DFT results

1. MgNi2O4 (Fd-3m, No. 227): PBE energy of formation -1.33 eV/atom
2. Ba2Br2CsP (P-6m2, No. 187): SevenNet-l3i5 (machine-learned potential) energy of formation -1.67 eV/atom
3. GaN2Sc (P3m1, No. 156): PBEsol energy of formation -1.12 eV/atom
4. BiCaFHg (P4/nmm, No. 129): r²SCAN energy of formation -1.63 eV/atom
5. Ga2ScZr (Pmmm, No. 47): SCAN (remark: doubtful: it includes the strain energy of another functional's geometry) energy of formation -0.64 eV/atom
6. Bi2SeTe2 (R-3m, No. 166): LDA energy of formation -0.28 eV/atom; vs measured: formation enthalpy -101.6 kJ/mol (powder, 298 K, EMF of concentration cells)
7. Al6As2P3Sb (Cm, No. 8): LDA (remark: doubtful: it includes the strain energy of another functional's geometry) energy of formation -0.45 eV/atom
8. CsSnI2Br (Imma), Imma order: PBEsol energy of formation -1.20 eV/atom
9. CuHg3 (I4/mmm): MACE-MPA-0 (machine-learned potential) energy of formation 0.26 eV/atom
10. LaNaO6Ti2 (Fm-3m, No. 225): PBEsol energy of formation -3.11 eV/atom
11. HfO9Pb3Ti2 (P4mm, No. 99): RPBE (remark: doubtful: it includes the strain energy of another functional's geometry) energy of formation -2.28 eV/atom
12. Al2NP (P-4m2, No. 115): PET-MAD-S 1.6 (machine-learned potential) energy of formation -0.92 eV/atom
13. AsB6N5 (Amm2, No. 38): PET-OMAD-S (machine-learned potential) (remark: doubtful: it includes the strain energy of another functional's geometry) energy of formation -0.66 eV/atom
14. Ge2S3SeSn2 (Pm, No. 6): LDA (remark: doubtful: it includes the strain energy of another functional's geometry) energy of formation -0.41 eV/atom
15. AlB3N4 (P-6m2): r²SCAN (remark: doubtful: it includes the strain energy of another functional's geometry) energy of formation -0.73 eV/atom
16. Au3PdSn2 (C2/m, No. 12): WC (remark: doubtful: it includes the strain energy of another functional's geometry) energy of formation -0.14 eV/atom
17. zinc-blende GeSi (F-43m, No. 216): rVV10 (remark: doubtful: it includes the strain energy of another functional's geometry) energy of formation 0.03 eV/atom
18. Pt3Pd5Si4 (P3m1): r²SCAN (remark: doubtful: it includes the strain energy of another functional's geometry) energy of formation -0.62 eV/atom
19. LiPtGaCl6 (P-31c): PBEsol energy of formation -0.87 eV/atom
20. AlAs2Ga (P3m1, No. 156): PBEsol energy of formation -0.37 eV/atom
21. Er2CoSi2 (C2/m): PBE energy of formation -0.78 eV/atom
22. Ag2CaHfSn4 (P4/mmm, No. 123): PBE energy of formation -0.23 eV/atom
23. NbO8Rb3 (I-42m, No. 121): r²SCAN energy of formation -1.53 eV/atom
24. Cd4S3Se (P3m1, No. 156): SevenNet-l3i5 (machine-learned potential) energy of formation -0.63 eV/atom
25. C6Cr4MoNb (P-6m2, No. 187): PBEsol energy of formation -0.08 eV/atom
26. BaO6SnTi2 (P4mm, No. 99): PBE energy of formation -2.64 eV/atom
27. Pb4SeSnTe4 (R3m, No. 160): LDA energy of formation -0.37 eV/atom
28. NbRu2Ta (P4/mmm, No. 123): PET-MAD-S 1.6 (machine-learned potential) (remark: doubtful: it relaxed to a cell whose proportions differ from the given one's by over 8%) energy of formation -0.30 eV/atom
29. Si4TaTi3 (Pm, No. 6): LAK (remark: doubtful: it includes the strain energy of another functional's geometry) energy of formation -0.64 eV/atom
30. AsGaIn2P2 (P3m1, No. 156): MACE-MPA-0 (machine-learned potential) energy of formation -0.28 eV/atom
31. BiLi2O6V (R3, No. 146): AM05 energy of formation -1.72 eV/atom
32. Al2N3Y (P-3m1, No. 164): PET-MAD-S 1.6 (machine-learned potential) energy of formation -1.42 eV/atom